Calculated properties

* In2AlP3 (space group Imm2): DFT (PBEsol) (remark: doubtful) ε(0) 12.7
* CrTaO4 (space group I41md), +0.8% biaxial strain in the (110) plane: CHGNet 0.3.0 (machine-learned potential) atomic volume 11.4 Å³/atom
* rock-salt lead monotelluride (space group Fm-3m): PW91 calculated energy band gap 0.70 eV [experimental value: band gap = 0.19 eV (rock salt, 4 K, earlier experiment)]
* SnGeO4 (space group Cmmm), +3% biaxial strain in the (001) plane, other dimensions held: DFT (PBEsol) average nearest-neighbour interatomic distance 1.974 Å, distance from tin to the closest atom in its first coordination shell 2.047 Å, distance from tin to the furthest atom in its first coordination sphere 2.153 Å
* MgHg2S2Se (space group P3m1): SCAN (remark: doubtful: it includes the strain energy of another functional's geometry) heat of formation -0.67 eV atom⁻¹
* NdAuSn (space group P63mc): MACE-MPA-0 (machine-learned potential) atomic volume 25.4 Å³/atom
* PbGePAs (space group R3m): vdW-DF-cx D(E) averaged from about 0.2 eV below to about 0.2 eV above EF 0.340 states/eV per atom, avg. Fermi velocity vF 8.796 10⁵ m/s
* zinc monoxide (space group F-43m): DFT (PBEsol) (remark: doubtful) ε(0) 11.5 [experimental value: ZnO (P63mc): static permittivity = 8.75]
* TiRu3O8 (space group C2/m), -2% uniaxial strain along [001]: DFT-LDA atomic volume 10.1 Å³/atom
* ordered W0.75Mo0.25S2 (space group Imm2), +1% axial strain in the [100] direction: GFN1-xTB (tight binding) directionally averaged hole effective mass (harmonic mean) 1.008 m_0
* ordered AlP0.5As0.5 (space group R3m): GW (G0W0@PBE) calculated Eg^dir 2.970 eV
* WMo2N3 (space group P-6m2): DFT (PBE) (remark: doubtful: it includes the strain energy of another functional's geometry) heat of formation -0.33 eV atom⁻¹
* ordered InP0.5As0.5 (space group P-4m2), +2.25% axial strain in the [001] direction: DFT-LDA lowest optical-branch frequency at the BZ center (negative for an imaginary mode) 58.21 1/cm
* Ba4AlSn3 (space group Pmm2): DFT (PBE) distance from tin to the furthest atom in its first coordination sphere 2.985 Å
* HfPt6Si6 (space group P6/mmm), at a pressure of 5 GPa: PET-OMat-S (machine-learned potential) atomic volume 15.4 Å³/atom
* CuGaSSe (space group Cc), at a pressure of 2 GPa: DFT (PBEsol) atomic volume 19.4 Å³/atom
* Ag2Cu2Al (space group Immm), ε_biax = +2.4% in the (100) plane: EAM (force field) atomic volume 15.6 Å³/atom
* ZrZn2Ga (space group P4/mmm): DFT (PBE) D(E) averaged from about 0.2 eV below to about 0.2 eV above EF 0.311 states/eV per atom, avg. Fermi velocity vF 6.297 10⁵ m/s
* LiC (space group Immm), ε_biax = -1% in the (001) plane: HSE06@PBE calculated energy band gap 4.57 eV
* YAg2Al3 (space group P6/mmm): PET-OMat-S (machine-learned potential) bulk modulus K 87 GPa
* B2 YMg: DFT (PBEsol) D(E) averaged from about 0.2 eV below to about 0.2 eV above EF 1.238 states/eV per atom, avg. Fermi velocity vF 2.921 10⁵ m/s, ħω_p (directional average) 3.782 eV, ρ × λ (directional average) 11.20 10⁻¹⁶ Ω m²
* InGa4AlN6 (space group P3m1): revPBE directionally averaged hole effective mass (harmonic mean) 0.633 m_0
* La3AlC (space group Pm-3m): DFT (PBEsol) calculated energy band gap 0.00 eV
* titanium orthosilicate (space group Cmmm), under uniaxial strain of +2% in the [001] direction, other dimensions fixed: PBE0 calculated Eg^dir 3.340 eV